SevenNet-0 (machine-learned potential) predicts that Hf$_{2}$ZrSiO$_{8}$ (No. 111) has a volume of 11 Å³/atom.

PBEsol+D3 gives carbon dioxide-III (No. 64) a volume of 13 Å³/atom. In experiments on CO2 (Pa-3), the volume is 14.82 Å³/atom (150 K, diffraction).

r2SCAN predicts that Zn2Al (C2/c) has a volume of 15 Å³/atom.

HSE06+D3(BJ) predicts that perfluoronaphthalene (C$_{10}$F$_{8}$) (+0.8% uniaxial deformation along [010]) has a volume of 13 Å³/atom. When unstrained C10F8 (P21/c) is measured, the volume is 11.76 Å³/atom (100 K, diffraction).